AlB2-type TiB2 (P6/mmm), +2% biaxial strain in the (0001) plane, other dimensions held by r²SCAN (remark: without LO-TO splitting) → top optical phonon 809 cm-1
tetragonal CaPbS₂ (P4/mmm) by PET-OMAD-S (machine-learned potential) → bulk modulus 57 GPa
wurtzite zinc telluride, uniaxially strained by +0.8% along [0001] by DFT-LDA → computed smallest direct gap 1.348 eV; vs measured: ZnTe (P63mc): band gap = 2.3 eV (nanostructure, micro-photoluminescence of single nanowires at room temperature)
ZrTiW2N4 (I-4m2) by r²SCAN → density 11.21 g/cm³, mean distance to the nearest neighbour 2.149 Å, lattice constant a 4.380 Å, lattice constant c 8.693 Å, mean distance from the W site to its 6 nearest neighbours 2.182 Å
tetragonal AlBP₂ (P4̄m2) by PBE+D3(BJ) → hole mass (harmonic mean over directions) 0.320 m_e
cubic titanium monocarbide by r²SCAN → density of states within about 0.2 eV of the Fermi level 0.130 states/eV per atom, Drude plasma energy (mean over directions) 3.797 eV, resistivity times mean free path, ρλ (mean over directions) 23.51 10⁻¹⁶ Ω m²
antifluorite lithium sulphide, under 10 GPa pressure by GW (G₀W₀@PBE) → computed smallest direct gap 6.798 eV
tetragonal lithium carbodiimide (I4/mmm), biaxial ε∥ = +3%, (001) plane by r²SCAN → volume 12 Å³/atom; vs measured: unstrained Li2CN2 (I4/mmm): volume = 11.78 Å³/atom (diffraction)
trigonal InBP₂ (P3m1) by GGA-PBEsol → density 4.396 g/cm³, mean distance to the nearest neighbour 2.123 Å, lattice constant a 3.601 Å, lattice constant c 6.309 Å, mean distance from the In site to its 4 nearest neighbours 2.451 Å
hexagonal NaAuTe (P6₃/mmc) by GGA-PBEsol (remark: without LO-TO splitting) → top optical phonon 145 cm-1
zincblende aluminum arsenide (F4̄3m), biaxial ε∥ = +0.75%, (110) plane by r2SCAN+D3(BJ) → volume 23 Å³/atom; vs measured: unstrained AlAs (F-43m): volume = 22.67 Å³/atom (diffraction)
cubic ZrLi (Pm3̄m), lattice fixed to that of ZrRu by r²SCAN → phonon-limited resistivity at 300 K 34 μΩ cm